formula; space group; system; theory; remark; highest zone-center phonon [cm-1]; experiment
NiAs-type NbS; P63/mmc; +2% uniaxial strain along [1-100], other dimensions held; PBEsol; without LO-TO splitting; 385; -
Mg₃HgTe₄; P4̄3m; -; PBEsol+D3; without LO-TO splitting; 280; -
chalcopyrite CdGeAs₂; -; -; PBEsol; without LO-TO splitting; 259; highest zone-centre phonon = 273.7 cm⁻¹ (room-temperature micro-Raman)
SrCa₂S₃; P3̄m1; -; PBEsol; without LO-TO splitting; 307; -
Al2BP3; I-4m2; -; PBEsol; without LO-TO splitting; 639; -
Ag₃Y₆Al₂In; Immm; -; PET-OMat-S (machine-learned potential); without LO-TO splitting; 229; -
Ti₄GaSn; P6̄m2; -4.5% biaxial strain in the (11-20) plane; HSE12s; without LO-TO splitting; 377; -
TaPtSe₃Te; Cm; -3.6% biaxial strain in the (100) plane; rVV10; without LO-TO splitting; 246; -
AlNi₂Cu₃; P6/mmm; -; PBEsol; without LO-TO splitting; 416; -
InGaS₂; P2₁/m; +1.6% biaxial strain in the (010) plane; MACE-MPA-0 (machine-learned potential); without LO-TO splitting; 377; -
SnAs2Te4; R-3m; -; r²SCAN+rVV10; without LO-TO splitting; 192; -
Ag2ZnPbSe4; I-42m; at 3 GPa; optB88-vdW; "doubtful: the pseudopotential, basis or grid may have caused an error; without LO-TO splitting"; 235; -
ZrAuSn₂; P4/mmm; -; PBEsol; without LO-TO splitting; 189; -
Nb₄PdAg; Cmmm; -; HSE06; without LO-TO splitting; 264; -
BaMg₂In₂; I4/mmm; on the lattice of BaMg2Au2; PET-MAD-S 1.6 (machine-learned potential); without LO-TO splitting; 273; -
MgZn₇O₈; P3m1; +3% biaxial strain in the (0001) plane; r²SCAN; without LO-TO splitting; 529; -
Zn₂ZrO₄; Pbam; -; r²SCAN; without LO-TO splitting; 684; -
Hg₂Cd₂Se₃Te; Pm; +0.75% biaxial strain in the (100) plane; PET-OMAD-S+D3(BJ) (machine-learned potential); without LO-TO splitting; 196; -
Zr2GaC; R-3m; -; PBEsol; without LO-TO splitting; 575; -
zinc blende CdSe; F4̄3m; -; B3PW91; without LO-TO splitting; 162; zone-centre TO phonon = 169 cm⁻¹ (zincblende, 300 K)
Mg₅S₂Te₃; I4̄m2; +1.8% shear strain between [110] and [001]; PBEsol; without LO-TO splitting; 331; -
IrAgCu2; P4/mmm; at 2.5 GPa; r²SCAN; without LO-TO splitting; 230; -
TaPSe; Immm; -; optB88-vdW; without LO-TO splitting; 343; -
AuVS₂; R3̄m; -; HSE06; without LO-TO splitting; 504; -